Calculated properties

Formula & Space group & System & Theory & Remark & Computed smallest direct gap [eV] & experimental value \\
\hline
(11$\bar{2}$0)-oriented hexagonal La$_{2}$O$_{2}$S surface & - & 6.1-Å-thick slab & PBE0@PBE & - & 4.212 & - \\
YNbO4 & P2/c & - & PBE0@PBE & - & 6.494 & YNbO4 (C2/c): optical gap = 4.4 eV (luminescence excitation spectrum) \\
ordered Hf$_{0.5}$Zr$_{0.5}$S$_{2}$ & P2/m & atomically thin sheet, 1-layer & PBE+D3(BJ) & - & 1.117 & - \\
Sb$_{2}$Se$_{3}$ & Pnma & atomically thin sheet, 1-layer & PBE0@PBE & - & 2.029 & bulk Sb2Se3 (Pnma): smallest direct gap = 1.22 eV \\
zinc blende GaAs & F$\bar{4}$3m & - & DFT-PBE & - & 0.154 & band gap = 1.4 eV (cubic, 298 K) \\
SnSiO4 & - & (010) film, about 9 Å thick ({100} on the underlying tetragonal axes), with S for the outermost O & hybrid DFT (HSE06) & - & 2.291 & - \\
(10$\bar{1}$0)-oriented KTlCl$_{2}$ surface & P$\bar{3}$m1 & 7.5-Å-thick slab & HSE06@PBE & - & 4.683 & - \\
TlF-II & - & - & rev-vdW-DF2 & - & 2.910 & - \\
(110)-oriented cubic BAs surface & - & 15.2-Å-thick slab & LAK & - & 1.861 & bulk BAs (zinc blende, F-43m): smallest direct gap = 4.12 eV (300 K, spectroscopic ellipsometry) \\
vacancy-ordered double perovskite Cs2PbCl6 & Fm-3m & (111) surface, 12.5 Å film & HSE06@PBE & - & 2.693 & - \\
orthorhombic GeS & Pnma & - & r2SCAN+rVV10 & - & 1.332 & smallest direct gap = 1.59 eV (single crystal, 295 K, photoreflectance) \\
(110)-oriented NaCl-type SrTe surface & - & 9.4-Å-thick slab & HSEsol & - & 2.577 & bulk SrTe (Fm-3m): smallest direct gap = 3.6 eV (optical spectroscopy) \\
(0001)-oriented 2H-Ge surface & - & film thickness: 6.7 Å, termination: H & hybrid DFT (HSE06) & - & 1.086 & - \\
(010)-oriented AlBN$_{2}$ surface & Pmc2$_{1}$ & 15.0-Å-thick slab & hybrid DFT (HSE06) & - & 3.189 & - \\
romarchite (SnO) & - & - & r2SCAN+D3(BJ) & doubtful: the gap is so narrow that the bands may be crossed or inverted & 2.159 & smallest direct gap = 2.27 eV \\
(10$\bar{1}$0)-oriented InGaS$_{3}$ surface & R32 & 5.6-Å-thick slab & DFT-PBE & - & 1.961 & bulk InGaS3 (P61): band gap = 2.73 eV (imaging spectroscopic ellipsometry) \\
C & Fd-3m & (110) surface, 20.1 Å film, hydrogen-capped & DFT (r2SCAN) & - & 2.376 & bulk C (diamond, Fd-3m): smallest direct gap = 7.3 eV (298 K) \\
(110)-oriented thortveitite-type In$_{2}$Ge$_{2}$O$_{7}$ surface & C2/m & 10.5-Å-thick slab & DFT (r2SCAN) & - & 2.561 & bulk In2Ge2O7 (C2/m): band gap = 4.43 eV \\
bulk Janus 3R-MoSSe & - & atomically thin sheet, layer count 2 & HSEsol & - & 1.723 & - \\
SnBiSbTe$_{4}$ & P2$_{1}$/m & atomically thin sheet, 1-layer & HSE06@PBE & - & 1.122 & - \\
NaSbSeTe & R3m & (11-20) surface, 6.3 Å film & HSE06@PBE & - & 1.091 & - \\
(001)-oriented rock salt PbTe surface & - & 16.4-Å-thick slab & DFT-PBE & - & 0.868 & bulk PbTe (rocksalt, Fm-3m): smallest direct gap = 0.32 eV (300 K) \\
(11$\bar{2}$0)-oriented Ga$_{5}$N$_{2}$P$_{2}$As surface & R3m & 7.2-Å-thick slab & DFT-PBE & - & 1.068 & - \\
AlGaO3 & R3c & (11-20) surface, 9.8 Å film & hybrid DFT (HSE06) & - & 3.937 & AlGaO3 (alloy, R-3c): band gap = 6.45 eV (film, XPS energy-loss onset) \\
(0001)-oriented hexagonal Lu$_{2}$O$_{3}$ surface & - & 11.4-Å-thick slab & HSEsol & - & 5.367 & bulk Lu2O3 (cubic, Ia-3): band gap = 5.8 eV \\
Ga2O3 & - & (0001) film, about 9 Å thick, with Y for the outermost Ga & HSE06@PBE & - & 2.978 & - \\
(001)-oriented α-cristobalite SiO$_{2}$ surface & - & 8.8-Å-thick slab & HSE06@PBE & - & 5.574 & bulk SiO2 (P42/mnm): optical gap = 8.75 eV (single crystal, 290 K, optical absorption threshold) \\
LiGaSe$_{2}$ & R3m & - & r2SCAN+D3(BJ) & - & 0.267 & LiGaSe2 (Pna21): band gap = 3.66 eV (at 80 K, from the optical absorption edge, on a single crystal) \\
(010)-oriented SnGe$_{2}$Te$_{3}$ surface & Cm & 6.5-Å-thick slab & hybrid DFT (HSE06) & - & 1.083 & - \\
SnSi2O6 & C2/c & (001) surface, 10.2 Å film & DFT-PBEsol & - & 1.391 & - \\
MgS$_{2}$ & R$\bar{3}$m & - & hybrid DFT (HSE06) & - & 2.178 & - \\
aluminium chloride & C2/m, no. 12 & atomically thin sheet, 2 layers & PBE0@PBE & - & 7.629 & - \\